Calculated properties

Calculations on hexagonal As₂CsCu₄ (No. 194) with r²SCAN+rVV10 yield a volume of 19.1 Å³ per atom.
Calculations on Mn3SnC (Pm-3m) with r2SCAN meta-GGA yield a volume of 13.7 Å³ per atom.
Calculations on cubic AuCu₆Rh (No. 225) with r2SCAN meta-GGA yield a volume of 12.6 Å³ per atom.
Calculations on monoclinic BBaGaO₄ (No. 15) with r2SCAN meta-GGA yield a volume of 15.7 Å³ per atom.
With HSE06+D3, we obtain for tetragonal AgAl₂CuTe₄ (No. 115) a volume of 27.7 Å³ per atom.
Calculations on cubic Ca₂H₆Ru (No. 225) with r2SCAN meta-GGA yield a volume of 10.3 Å³ per atom.
With r²SCAN+rVV10, we obtain for tetragonal Ge₂KNi₂ (No. 139) a volume of 19.6 Å³ per atom.
With r2SCAN meta-GGA, we obtain for BiRhO3 (R-3) a volume of 15.2 Å³ per atom.
Calculations on tetragonal As₂Co₂La (No. 139) with r2SCAN meta-GGA yield a volume of 17.3 Å³ per atom. Measurements on it find a volume of 17.21 Å³/atom (298 K, diffraction).
With r2SCAN meta-GGA, we obtain for BaLa3Al4Ge2 (Amm2) a volume of 27.3 Å³ per atom.
With r2SCAN meta-GGA, we obtain for hexagonal BIr₂Ru₂ (No. 194) a volume of 12.4 Å³ per atom.
Calculations on orthorhombic Al₄SrTb (No. 51) with r2SCAN meta-GGA yield a volume of 21.6 Å³ per atom.
With optB86b-vdW, we obtain for ZrOSe (P4/nmm) a volume of 14.9 Å³ per atom.
With r²SCAN+rVV10, we obtain for cubic AlCl₆LiRb₂ (No. 225) a volume of 23.4 Å³ per atom.
With r²SCAN+rVV10, we obtain for trigonal Na₂P₅Th₄ (No. 164) a volume of 24.6 Å³ per atom.
With r²SCAN+rVV10, we obtain for trigonal AlBaPtSr (No. 156) a volume of 36.4 Å³ per atom.
With r²SCAN+rVV10, we obtain for NiAs-type MgPo (P63/mmc) a volume of 28.5 Å³ per atom.
Calculations on rhombohedral B₆O₁₂Tl₂Zr (No. 148) with r²SCAN+rVV10 yield a volume of 12.3 Å³ per atom.
With r2SCAN meta-GGA, we obtain for Ruddlesden-Popper O₄Sr₂Ti (No. 139) a volume of 13.6 Å³ per atom. In experiments on it, the volume is 13.58 Å³/atom (diffraction).
With r²SCAN+rVV10, we obtain for orthorhombic BiBrSe (No. 62) a volume of 29.8 Å³ per atom.
Calculations on tetragonal KNa₂O₄P (No. 121) with r2SCAN meta-GGA yield a volume of 13.8 Å³ per atom.
With r²SCAN+rVV10, we obtain for trigonal PtTe₂ (No. 164) a volume of 25.0 Å³ per atom. In experiments on it, the volume is 24.43 Å³/atom (diffraction).
Calculations on monoclinic BeCs₂O₂ (No. 14) with r²SCAN+rVV10 yield a volume of 21.2 Å³ per atom.
With r2SCAN meta-GGA, we obtain for trigonal Cl₆Na₃Rh (No. 163) a volume of 24.0 Å³ per atom.
With DFT (PBE), we obtain for NiAs-type SeTi (No. 194) a volume of 17.2 Å³ per atom. Experimentally, it has a volume of 17.06 Å³/atom (diffraction).
With r²SCAN+rVV10, we obtain for cubic Pd₃S₄U (No. 223) a volume of 18.4 Å³ per atom.
Calculations on monoclinic Ba₃I₂O₄ (No. 15) with r²SCAN+rVV10 yield a volume of 25.2 Å³ per atom.
Calculations on rhombohedral H₆LiMg₂Tc (No. 148) with r2SCAN meta-GGA yield a volume of 8.1 Å³ per atom.
Calculations on trigonal Ir₃Sn₅Ta (No. 156) with r2SCAN meta-GGA yield a volume of 20.9 Å³ per atom.
With r2SCAN meta-GGA, we obtain for C15 Al₂U a volume of 19.7 Å³ per atom.
Calculations on CaNi4Zn2 (P42/mnm) with r2SCAN meta-GGA yield a volume of 13.9 Å³ per atom.
Calculations on CaRuF6 (R-3) with r2SCAN meta-GGA yield a volume of 15.0 Å³ per atom.